Calculated properties

| formula | space group | system | method | remark | result | experimental value |
|---|---|---|---|---|---|---|
| rhombohedral BaAl₂ZrO₆ | #155 | - | HSE06 | - | calculated electronic band gap 4.50 eV | - |
| SrNi4As6 | C2/c | - | PBE | - | net magnetic moment μ 0.00 μB/atom | - |
| tetragonal Pb₂Pd | #139 | - | TPSS | - | density of states N(E) averaged over approximately EF ± 0.2 eV 0.589 states/eV per atom; ⟨vF⟩ 7.586 10⁵ m/s | - |
| rhombohedral sodium tetrachloroindate (NaInCl₄) | #166 | - | PET-MAD-S 1.6 (machine-learned potential) | - | V/N 24.0 Å^3/atom | - |
| cubic perovskite lanthanum indium oxide | - | - | HSEsol | - | calculated electronic band gap 3.17 eV | - |
| tetragonal ordered Ta₀.₅Nb₀.₅P | #123 | - | PET-MAD-S 1.6 (machine-learned potential) | - | formation enthalpy -0.55 eV per atom | - |
| monoclinic CoPt₂NiSi₄ | #6 | +3% biaxial strain in the (001) plane | PBE | - | V/N 14.1 Å^3/atom | - |
| stannite-type Ag₂ZnGeS₄ | - | - | SevenNet-0 (machine-learned potential) | - | Voigt–Reuss–Hill shear modulus 15.87 GPa; Young's modulus E in the Hill approximation 43.26 GPa; C11 63.66 GPa; C12 45.38 GPa; C13 46.21 GPa; C33 73.08 GPa | - |
| rhombohedral ordered AgCl₀.₅Br₀.₅ | #166 | +3% biaxial strain in the (0001) plane | PBE0@PBE | - | calculated electronic band gap 2.82 eV | - |
| CuPt-ordered Ga₀.₅Al₀.₅As | - | at 0.5 GPa | PET-OMat-S (machine-learned potential) | - | V/N 23.5 Å^3/atom | - |
| AlB2N2P | Amm2 | - | rVV10 | - | V/N 13.3 Å^3/atom | - |
| orthorhombic Ni₂CuSn | #40 | +1% biaxial strain in the (001) plane | PBEsol | - | density of states N(E) averaged over approximately EF ± 0.2 eV 0.593 states/eV per atom; E_strained − E_unstrained 2.033 meV/atom; average in-plane stress (tensile positive) 2.532 GPa | - |
| tetragonal Pb₂BiTaO₆ | #87 | - | PBE | - | conduction-band effective mass 0.38 m_0 | - |
| rhombohedral Sc₂Se₂Te | #160 | -0.5% biaxial strain in the (0001) plane | PBE+D3(BJ) | doubtful: the gap is so narrow that the bands may be crossed or inverted | calculated Eg (direct) 0.965 eV | - |
| 1T-hafnium disulphide | - | - | PET-OMAD-S+D3(BJ) (machine-learned potential) | - | lowest zone-center optical phonon frequency (negative if imaginary) 154.4 cm⁻¹ | - |
| tetragonal ReMoO₆ | #123 | +2% biaxial strain in the (001) plane | PBEsol | - | calculated electronic band gap 0.00 eV | - |
| rhombohedral Li₂TaNbO₆ | #148 | - | r2SCAN | doubtful: it includes the strain energy of another functional's geometry | formation enthalpy -2.82 eV per atom | - |
| Sb₂Se₂Te | - | 2D sheet, +2.25% biaxial strain in its plane | HSE06+D3(BJ) | doubtful: the k-points may have missed a band edge, or a crossing of bands | calculated Eg (direct) 1.264 eV | - |
| monoclinic Ta₅NbN₃ | #8 | +2% biaxial strain in the (001) plane, other dimensions held | LDA | - | density of states N(E) averaged over approximately EF ± 0.2 eV 0.369 states/eV per atom; E_strained − E_unstrained 21.54 meV/atom; average in-plane stress (tensile positive) 12.69 GPa | - |
| rutile stannic oxide | #136 | at 8 GPa | PBEsol | without LO-TO splitting | highest-frequency Γ mode without LO–TO splitting 781 cm⁻¹ | SnO2 (rutile, P42/mnm) at ambient pressure: highest zone-centre phonon 782 cm⁻¹ (single crystal, B2g, Raman active) |
| tetragonal BaNi₂As₂ | - | at 8 GPa | PBEsol | - | V/N 17.7 Å^3/atom | - |
| trigonal sulphur (S) | #154 | +1.5% biaxial strain in the (0001) plane, other dimensions held | r2SCAN+D3(BJ) | - | lowest zone-center optical phonon frequency (negative if imaginary) 20.01 cm⁻¹ | - |
| trigonal Cd₂ZnSe₃ | #156 | - | GW (G₀W₀@LDA) | - | calculated electronic band gap 1.15 eV | Cd2ZnSe3 (alloy, P63mc): band gap 1.99 eV (295 K, photoluminescence) |
| cubic elemental sodium (Na) | #229 | at 2 GPa | r2SCAN+D3(BJ) | - | density of states N(E) averaged over approximately EF ± 0.2 eV 0.393 states/eV per atom; ⟨vF⟩ 11.68 10⁵ m/s; Drude plasma energy ħω_p averaged over directions 6.746 eV; direction-averaged ρλ 12.26 10⁻¹⁶ Ω m² | Na (Im-3m) at ambient pressure: plasma energy 5.91 eV (from optical plasma edge, core polarisation neglected) |
| rhombohedral AgTiS₂ | #160 | on the lattice of AgZrS2 | PBE | - | net magnetic moment μ 0.22 μB/atom | - |
| Mg3ZnO4 | P3m1 | +1.5% biaxial strain in the (11-20) plane | PBE+D4 | - | harmonic mean of the directional hole effective masses 1.041 m_0 | - |
| In4Se3S | P3m1 | - | r2SCAN+D4 | - | V/N 29.0 Å^3/atom | - |
| tetragonal BaSrHf₂O₆ | #123 | -2.4% uniaxial strain along [110] | PBEsol | - | V/N 13.8 Å^3/atom | - |
| trigonal ReSSe | #156 | - | PBE+D3(BJ) | - | C33 70.18 GPa; C44 22.16 GPa | - |
| tetragonal ordered Ge₀.₂₅Si₀.₇₅ | #115 | +3.6% biaxial strain in the (100) plane, other dimensions held | PBEsol | - | calculated Eg (direct) 0.380 eV | - |
| molybdenum(IV) sulfide (MoS₂) | - | 2D sheet, -1% uniaxial strain along a shortest lattice vector | REBO (force field) | - | E_strained − E_unstrained 1.285 meV/atom; uniaxial membrane stress (negative in compression) -1.425 N/m | - |
| WAl2 | I4/mmm | - | r2SCAN | - | density of states N(E) averaged over approximately EF ± 0.2 eV 0.740 states/eV per atom; ⟨vF⟩ 3.941 10⁵ m/s | - |